CsRbAgSb (space group Ama2), +3% biaxial strain in the (001) plane
functional: TASK
calculated smallest direct gap: 2.223 eV

HfSiGe2O8 (space group Cmmm)
functional: r2SCAN0
calculated smallest direct gap: 5.500 eV

GaAlSb2 (space group R3m)
functional: CAM-B3LYP
calculated smallest direct gap: 3.209 eV

beta-cristobalite SiO2 (space group I-42d), +4.5% biaxial strain in the (110) plane
functional: HSE06
calculated smallest direct gap: 7.141 eV
energy relative to the unstrained cell: 17.15 meV/atom
mean in-plane stress, positive in tension: 3.861 GPa
expt.: unstrained SiO2 (P42/mnm): optical gap = 8.75 eV (single crystal, 290 K, optical absorption threshold)

Bi2Te2O7 (space group C2/m), +2% uniaxial strain along [100]
functional: HSE06
calculated smallest direct gap: 4.234 eV

InS (space group R3m), -3.6% biaxial strain in the (0001) plane
functional: HSEsol
calculated smallest direct gap: 2.264 eV
expt.: unstrained InS (orthorhombic, Pnnm): smallest direct gap = 2.58 eV (single crystal, 10 K, optical absorption)

BaO (space group P42/mnm)
functional: LDA
calculated smallest direct gap: 1.707 eV
expt.: BaO (NaCl type, Fm-3m): smallest direct gap = 3.98 eV (single crystal, 2 K, direct gap at X point)

Sb2SnSe5 (space group P1)
functional: r2SCAN+D3(BJ)
calculated smallest direct gap: 1.738 eV

Y2InGaN4 (space group Amm2)
functional: r2SCAN
calculated smallest direct gap: 1.557 eV

MgHgTe2 (space group I-42d)
functional: DD-RSH-CAM
calculated smallest direct gap: 1.736 eV

Sc2Se3 (space group P21/m)
functional: HSE06
calculated smallest direct gap: 1.868 eV
expt.: Sc2Se3 (Fddd): band gap = 2.13 eV

InGa5P5As (space group P3m1)
functional: TM
calculated smallest direct gap: 1.120 eV